Computed values

Q: What does r²SCAN0 give for Mg1 Pb2 S4 Sn1 [P2/m] (on the lattice of Pb2MgSnSe4)?
A: The calculated Eg (direct) is 1.457 eV.

Q: What does hybrid DFT (HSE06) give for Cd1 Hg1 Mg2 Te6 Zn2 [P2] (-1.2% biaxial strain in the (001) plane)?
A: The calculated Eg (direct) is 1.271 eV, the strain-induced change in total energy is 2.256 meV atom⁻¹ and the average in-plane stress (σxx + σyy)/2 (tensile > 0) is -1.050 GPa.

Q: What does DD-PBE0 give for monoclinic hafnium(IV) oxide [P2_1/c] (-1% biaxial strain in the (010) plane)?
A: The calculated Eg (direct) is 6.106 eV.
Experiment gives unstrained HfO2 (monoclinic, P21/c) a smallest direct gap of 5.61 eV (powder, 300 K, diffuse reflectance).

Task: estimate the mBJ result for Mg3BN3 [P4/mmm] (-1.2% uniaxial strain along [001]).
Answer: calculated Eg (direct) 1.191 eV

Task: estimate the evGW@r²SCAN result for SrLa2S2F4 [I4/mmm] (+1% biaxial strain in the (001) plane, other dimensions held).
Answer: calculated Eg (direct) 4.526 eV

Q: What does AM05 give for In3AsS3 [Cm] (+1.5% uniaxial strain along [001])?
A: The calculated Eg (direct) is 0.300 eV.

Task: estimate the DFT (r2SCAN) result for Ga2 S2 Se1 [Imm2].
Answer: calculated Eg (direct) 1.259 eV

Q: What does DD-r²SCANH give for ordered In0.25Ga0.75N [Pmm2]?
A: The calculated Eg (direct) is 2.387 eV.
In the lab, In0.25Ga0.75N (alloy, wurtzite, P63mc) shows a band gap of 2.71 eV (film, spectroscopic ellipsometry).

Q: What does rSCAN give for Al1 In1 N4 Sc2 [C2/m] (-2.4% uniaxial strain along [100])?
A: The calculated Eg (direct) is 2.349 eV.

Task: estimate the DFT-PBEsol result for perovskite lanthanum yttriate (at 6 GPa).
Answer: calculated Eg (direct) 4.437 eV

Task: estimate the GLLB-SC result for bismuth thiochloride [P3m1].
Answer: calculated Eg (direct) 3.204 eV
As measured, BiSCl (Pnma) has a band gap of 1.89 eV (experimental value quoted from Springer Materials).

Task: estimate the DFT-PBEsol result for GaAl2As2Sb [I-4m2] (+2.25% uniaxial strain along [100], other dimensions held).
Answer: calculated Eg (direct) 0.682 eV

Task: estimate the DD-RSH-CAM result for Cs1 In1 O4 Rb1 Sc1 [P2/m] (on the lattice of CsRbTlInO4).
Answer: calculated Eg (direct) 5.205 eV

Task: estimate the mTASK result for Ge1 Si4 Sn1 [Imm2] (at 1 GPa).
Answer: calculated Eg (direct) 0.923 eV

Q: What does HISS+SOC give for HgZn3SeTe3 [Pmm2] (+3.38% shear strain between [100] and [010])?
A: The calculated Eg (direct) is 1.398 eV, the strain-induced change in total energy is 1.615 meV atom⁻¹ and the stress in shear is 0.542 GPa.

Task: estimate the DD-RSH-CAM result for Al1 In1 S4 Zn1 [I-4] (+1.5% biaxial strain in the (100) plane).
Answer: calculated Eg (direct) 3.850 eV

Task: estimate the HISS result for Li2 Nb1 O6 Ta1 [Imm2].
Answer: calculated Eg (direct) 4.937 eV

Q: What does PBEsol+U give for defect chalcopyrite cadmium indium telluride?
A: The calculated Eg (direct) is 0.784 eV.
When it is measured, the smallest direct gap is 1.25 eV (293 K, unpolarized, optical absorption).

Q: What does hybrid DFT (HSE06) give for tetragonal barium dioxide (+1.5% uniaxial strain along [001], other dimensions held)?
A: The calculated Eg (direct) is 3.794 eV.

Task: estimate the AM05 result for ZnTl2SiSe4 [I-42m].
Answer: calculated Eg (direct) 0.608 eV

Q: What does mTASK give for Ga3AlP2As2 [R3m]?
A: The calculated Eg (direct) is 2.223 eV.

Q: What does hybrid DFT (HSE06) give for diyttrium trisulfide [Fddd] (on the lattice of Sc2S3)?
A: The calculated Eg (direct) is 1.831 eV.
In the lab, unstrained Y2S3 (monoclinic, P21/m) shows a band gap of 2.58 eV.

Q: What does CAM-B3LYP give for B2 P1 Sb1 [R3m]?
A: The calculated Eg (direct) is 4.964 eV.

Task: estimate the HSE06+D3(BJ) result for Mo2 S4 Te2 W1 [Cm].
Answer: calculated Eg (direct) 1.854 eV